Calculated properties

crystal  space group  system  measured  functional  volume per atom [Å³ per atom]
Sc2GaAlN4  P4/mmm  (001) biaxial strain, ε = -2.4%  -  PBEsol  9.9
AgCd2AlTe4  I-42m  (001) biaxial strain, ε = +1.5%  -  TM  32.3
LaHf2Ni  P4/mmm  -  -  r2SCAN  21.4
Bi2Sn3Sb6  R3m  -  -  r²SCAN+SOC  31.1
GaAl2BP4  R3m  -  -  r2SCAN  18.3
B1 PbSe  -  -  volume = 28.67 Å³/atom (298 K, diffraction)  vdW-DF-cx  29.4
Zr2SSe2Te  Pm  +2.4% uniaxial strain along [001]  -  BEEF-vdW  29.0
Ti2AgPtGa2  P-6m2  -  -  SevenNet-l3i5 (machine-learned potential)  16.0